{"compound": "NaCd2GaSe4", "space_group": "I-42m", "method": "GGA-PBEsol", "remark": "doubtful", "static dielectric constant ε0": 10.0}
{"compound": "ordered Cs0.5Rb0.5LiTe", "space_group": "P4mm", "method": "r²SCAN", "static dielectric constant ε0": 8.3}
{"compound": "Cs2SiH6", "space_group": "Fm-3m", "method": "DFT-LDA", "static dielectric constant ε0": 6.1}
{"compound": "Lu5InWO12", "space_group": "P1", "method": "GGA-PBEsol", "static dielectric constant ε0": 25.9}
{"compound": "RbLi2InBr6", "space_group": "R-3", "method": "r²SCAN", "static dielectric constant ε0": 7.0}
{"compound": "ordered SrTe0.25Se0.75", "space_group": "R-3m", "method": "GGA-PBEsol", "static dielectric constant ε0": 11.6}
{"compound": "perovskite YScO3", "method": "GGA-PBEsol", "static dielectric constant ε0": 27.4, "lab value": "YScO3 (amorphous): static permittivity = 17 (film)"}
{"compound": "Na3AuO", "space_group": "Pm-3m", "method": "GGA-PBEsol", "remark": "doubtful", "static dielectric constant ε0": 11.9}
{"compound": "ordered In0.25Al0.75Sb", "space_group": "Pmm2", "system": "+1.6% uniaxial strain along [100]", "method": "r²SCAN+D4", "static dielectric constant ε0": 12.6}
{"compound": "CaAgRhH6", "space_group": "F-43m", "method": "r²SCAN", "static dielectric constant ε0": 10.7}
{"compound": "ordered LaAlSe0.5S1.5", "space_group": "Pm", "method": "GGA-PBEsol", "remark": "doubtful", "static dielectric constant ε0": 34.5}
{"compound": "TiSi4C5", "space_group": "I-4", "system": "+3.6% biaxial strain in the (001) plane, other dimensions held", "method": "r²SCAN", "static dielectric constant ε0": 13.5}
{"compound": "CuAg2C3N3Se3", "space_group": "Cm", "method": "GGA-PBEsol", "static dielectric constant ε0": 6.1}
{"compound": "Na2BaSiSe4", "space_group": "I-42m", "method": "r²SCAN", "static dielectric constant ε0": 9.9}
{"compound": "ilmenite-type ZnTiO3", "space_group": "R-3", "system": "+2.4% biaxial strain in the (0001) plane, other dimensions held", "method": "GGA-PBEsol", "static dielectric constant ε0": 33.5, "lab value": "unstrained ZnTiO3 (R-3): static permittivity = 19 (ceramic, at 10 GHz)"}
{"compound": "Mg2PbGeN4", "space_group": "Pmn21", "method": "GGA-PBEsol", "remark": "doubtful", "static dielectric constant ε0": 12.1}
{"compound": "CsRbGeF4Br2", "space_group": "I-4m2", "method": "GGA-PBEsol", "static dielectric constant ε0": 5.1}
{"compound": "MgGaAlSe2Te2", "space_group": "C2", "method": "GGA-PBEsol", "static dielectric constant ε0": 10.2}
{"compound": "wurtzite GaN", "system": "+1% biaxial strain in the (11-20) plane", "method": "r²SCAN", "static dielectric constant ε0": 10.1, "lab value": "unstrained GaN (wurtzite, P63mc): static permittivity = 9"}
{"compound": "AlPO3Se", "space_group": "P1", "method": "GGA-PBEsol", "static dielectric constant ε0": 5.2}
{"compound": "orthorhombic YInO3", "method": "GGA-PBEsol", "static dielectric constant ε0": 37.4, "lab value": "YInO3 (P63cm): static permittivity = 10 (295 K, impedance spectroscopy)"}
{"compound": "Cs2ScInI4Br2", "space_group": "P-1", "method": "GGA-PBEsol", "static dielectric constant ε0": 13.4}
{"compound": "SrPb2Te3", "space_group": "P-3m1", "method": "GGA-PBEsol", "remark": "doubtful", "static dielectric constant ε0": 44.7}
{"compound": "RbKS5", "space_group": "Cm", "system": "on the lattice of RbKSe5", "method": "GGA-PBEsol", "remark": "doubtful", "static dielectric constant ε0": 10.8}
{"compound": "Lu2Si2O7", "space_group": "C2/m", "system": "-3% biaxial strain in the (100) plane", "method": "r²SCAN", "static dielectric constant ε0": 8.6}
{"compound": "CdAs2", "space_group": "P43212", "method": "r²SCAN", "remark": "doubtful: the k-mesh, or the interpolation on it, may be too coarse", "static dielectric constant ε0": 12.7, "lab value": "CdAs2 (I4122): static permittivity = 17 (in the basal plane, 295 K, far-infrared reflectivity)"}
{"compound": "K2HgSnSe4", "space_group": "I-42m", "system": "at 2 GPa", "method": "r²SCAN", "static dielectric constant ε0": 10.4}
{"compound": "ordered BiOCl0.5I0.5", "space_group": "P4mm", "method": "GGA-PBEsol", "static dielectric constant ε0": 42.5}
{"compound": "Li3H3I2ClBr3", "space_group": "Cm", "system": "+0.5% biaxial strain in the (001) plane", "method": "r²SCAN", "static dielectric constant ε0": 5.0}
{"compound": "ordered Ba0.25Sr0.75S0.25Se0.75", "space_group": "Pmmm", "method": "GGA-PBEsol", "static dielectric constant ε0": 12.7}
{"compound": "Li2AlIrO4", "space_group": "P2/m", "system": "+2% biaxial strain in the (100) plane, other dimensions held", "method": "r²SCAN", "static dielectric constant ε0": 26.1}
{"compound": "K2PdS2", "space_group": "Cmc21", "method": "GGA-PBEsol", "static dielectric constant ε0": 9.4}